HSE06+D3 run on tetragonal lithium indium oxide in I4_1/amd finished: formation energy = -1.88 eV/atom
r²SCAN+rVV10 run on Sc5Au3 in P63/mcm finished: formation energy = -0.68 eV/atom
r²SCAN+rVV10 run on cubic Y4ZnTe3 in Pm-3m finished: formation energy = -1.22 eV/atom
HSE06+D3 run on tetragonal copper(I) azide in I4_1/amd finished: formation energy = 0.66 eV/atom; vs experiment: formation enthalpy 281 kJ/mol
HSE06+D3 run on tetragonal cadmium silicon phosphide in I-42d finished: formation energy = -0.25 eV/atom; vs experiment: formation enthalpy -108.8 kJ/mol, or -0.2819 eV/atom
DFT-r2SCAN run on tetragonal ErCoC in P4_2/mmc finished: formation energy = -0.42 eV/atom
DFT-r2SCAN run on hexagonal MgTlIn in P-62m finished: formation energy = 0.01 eV/atom
DFT-r2SCAN run on monoclinic AgMgInTe3 in Cm finished: formation energy = -0.59 eV/atom
DFT-HSE06 run on rhombohedral ZnAlPS in R3m finished: formation energy = -0.86 eV/atom
DFT-r2SCAN run on hexagonal ordered Hf0.125Zr0.875 in P-6m2 finished: formation energy = 0.01 eV/atom
DFT-r2SCAN run on AuCd-type MoIr finished: formation energy = -0.34 eV/atom
r²SCAN+rVV10 run on cubic Sc3SbTe3 in Pm-3m finished: formation energy = -1.25 eV/atom
DFT-r2SCAN run on hexagonal RbScO2 in P6_3/mmc finished: formation energy = -2.94 eV/atom
DFT-r2SCAN run on cubic Gd3YO6 in Ia-3 finished: formation energy = -3.77 eV/atom
DFT-PBEsol run on La4CoSn in C2/m finished: formation energy = -0.37 eV/atom
DFT-r2SCAN run on monoclinic Na2Lu2B2TeO10 in P2_1/c finished: formation energy = -2.63 eV/atom
DFT-r2SCAN run on CaZn2Sb2 in P-3m1 finished: formation energy = -0.57 eV/atom
DFT-r2SCAN run on YCrB4 in Pbam finished: formation energy = -0.70 eV/atom
DFT-r2SCAN run on orthorhombic ScHfGe4 in Amm2 finished: formation energy = -0.54 eV/atom
DFT-HSE06 run on tetragonal Mg2VO4 in I4_1/amd finished: formation energy = -2.71 eV/atom
DFT-PBEsol run on ScNiAl2 in Cmcm finished: formation energy = -0.67 eV/atom
r²SCAN+rVV10 run on Sr3CeS7 in Imm2 finished: formation energy = -1.92 eV/atom
r²SCAN+U run on orthorhombic CuNiMnO4 in Imma finished: formation energy = -1.37 eV/atom
r²SCAN+U run on orthorhombic Ba3Cu2O5 in Immm finished: formation energy = -2.09 eV/atom
DFT-r2SCAN run on CuInSiTe4 in I-4 finished: formation energy = -0.25 eV/atom
r²SCAN+U run on monoclinic Ag2NiMnO4 in P2/c finished: formation energy = -1.17 eV/atom
r²SCAN+U run on Ni2Mn3O8 in C2/m finished: formation energy = -1.67 eV/atom
r²SCAN+D4 run on GeSiSe3 in P21/c finished: formation energy = -0.28 eV/atom
DFT-r2SCAN run on Al2SnO4 in Ama2 finished: formation energy = -2.68 eV/atom
DFT-r2SCAN run on L12 AgAu3 in Pm-3m finished: formation energy = -0.06 eV/atom
DFT-r2SCAN run on orthorhombic Pd2Zn in Pnma finished: formation energy = -0.48 eV/atom
DFT-r2SCAN run on cubic Gd3InO6 in Ia-3 finished: formation energy = -3.21 eV/atom